In₃GaN₃As (space group P3m1, #156), ε_biax = +1% in the (11-20) plane
functional: DFT-PBEsol
lattice parameter a: 3.586 angstrom
unit-cell parameter c: 12.43 angstrom
crystallographic density Dx: 6.447 g/cm^3
mean distance to the closest neighbouring atom: 2.190 angstrom
shortest bond length from N to its first coordination sphere: 2.099 angstrom
longest N–X distance (X = first-shell neighbor): 2.217 angstrom

Sn₂GeSi₂ (space group R3m, #160), ε_biax = -2% in the (0001) plane
functional: PET-MAD-S 1.6 (machine-learned potential)
strain energy: 8.555 meV per atom
average in-plane stress (σxx + σyy)/2 (tensile > 0): -2.667 GPa

Mg₂TiSiO₆ (space group R3, #146)
functional: DFT-r2SCAN
lattice parameter a: 4.916 angstrom
unit-cell parameter c: 13.55 angstrom
crystallographic density Dx: 3.876 g/cm^3
mean distance to the closest neighbouring atom: 1.854 angstrom

Pb2HfNbO6 (space group P4/mmm)
functional: PET-OMAD-S (machine-learned potential)
atomic volume: 14 Å³/atom

Al₆MoO₁₂ (space group R-3, #148)
functional: DFT-PBEsol
crystallographic density Dx: 4.339 g/cm^3
mean distance to the closest neighbouring atom: 1.866 angstrom
lattice parameter a: 8.604 angstrom
unit-cell parameter c: 8.054 angstrom
mean distance d_avg of the 6 nearest atoms from the Mo site: 1.902 angstrom

Cu₃Co₂Ni (space group P-3m1, #164)
functional: PET-OMat-S (machine-learned potential)
atomic volume: 11 Å³/atom

silver diphosphide (space group P2₁/c, #14)
functional: HSE06@PBE
theoretical bandgap: 1.3 eV

Al₂AsSb (space group R3m, #160), uniaxially strained by +3% along [11-20], zero transverse strain
functional: DFT-PBE
strain energy: 7.383 meV per atom
uniaxial stress (tension positive): 2.902 GPa

SrPbF₄ (space group P4/nmm, #129), at the lattice parameters of BaPbF₄
functional: r²SCAN+D3(BJ)
theoretical min. direct gap: 4.785 eV

strontium digallide (space group P6/mmm, #191), -4.5% uniaxial deformation along [1-100]
functional: DFT-PBEsol
remark: doubtful
strain energy: 20.33 meV per atom

Eu₄Au₉Hg₁₃ (space group P-6m2, #187)
functional: PBE+U
atomic volume: 25 Å³/atom

MnPtNi₂ (space group Pmmm, #47), -1% uniaxial deformation along [001]
functional: PET-OMat-S (machine-learned potential)
strain energy: 0.826 meV per atom
uniaxial stress (tension positive): -2.107 GPa

InGaSeTe (space group R3m, #160), ε_biax = +1.2% in the (0001) plane
functional: r²SCAN+rVV10
theoretical min. direct gap: 0.496 eV

ZrSi5N8 (space group I-4), +1.5% biaxial strain in the (001) plane
functional: DFT (LDA)
remark: doubtful
CBM effective mass: 1.31 m0

tungsten dioxide, free-standing 2D crystal
functional: PET-MAD-S 1.6 (machine-learned potential)
remark: without LO-TO splitting
highest Γ-point phonon frequency: 699 cm⁻¹

zirconium titanate (space group P-4m2, #115)
functional: revPBE
theoretical bandgap: 2.4 eV
experiment: ZrTiO4 (alloy, Pbcn): band gap 3.65 eV (diffuse reflectance at room temperature)

SnReSe₄ (space group P2/m, #10)
functional: DFT-PBEsol
total magnetic moment per atom: 0.1 μB per atom

Cs₂AuMnCl₆ (space group P-3m1, #164), under 6 GPa pressure
functional: DFT-PBE
atomic volume: 24 Å³/atom

Co (space group Fm-3m)
functional: optB86b-vdW
elastic stiffness coefficient c12: 185.9 GPa
elastic stiffness coefficient c44: 154.3 GPa
maximum atom-resolved spin moment: 1.629 Bohr magnetons
Poisson's ratio (Voigt–Reuss–Hill average): 0.296
aggregate compressional wave velocity VP: 6.344 km s⁻¹
polycrystalline shear wave velocity: 3.416 km s⁻¹
experiment: C12 160 GPa (298 K), C44 92 GPa (298 K), Poisson's ratio 0.337 (β (fcc), 298 K); Co (P63/mmc): transverse speed of sound 3000 m/s; Co (cubic close-packed (fcc), nanocrystalline, Fm-3m): ordered moment 1.8 μB (film, 21.6 nm, for Co, 300 K, SQUID magnetometry); Co (hcp, P63/mmc): longitudinal speed of sound 5730 m/s (293 K)

SnGe₂O₆ (space group C2, #5), ε_biax = +2.4% in the (001) plane
functional: DFT-r2SCAN
atomic volume: 15 Å³/atom

HfZr3Cu2 (space group P2/m), +3% shear strain between [001] and [010]
functional: DFT-PBEsol
average DOS within approximately ±0.4 eV of the Fermi level: 0.695 states/eV per atom

WNb₃Se₇Te (space group P3m1, #156), ε_biax = -1.5% in the (0001) plane
functional: r²SCAN+D3(BJ)
atomic volume: 22 Å³/atom

W2SeTe3 (space group P3m1), -2.4% biaxial strain in the (0001) plane
functional: PBE+D3(BJ)
atomic volume: 22 Å³/atom

HgZnBiCl (space group P3m1, #156)
functional: PET-OMat-S (machine-learned potential)
remark: without LO-TO splitting
highest Γ-point phonon frequency: 167 cm⁻¹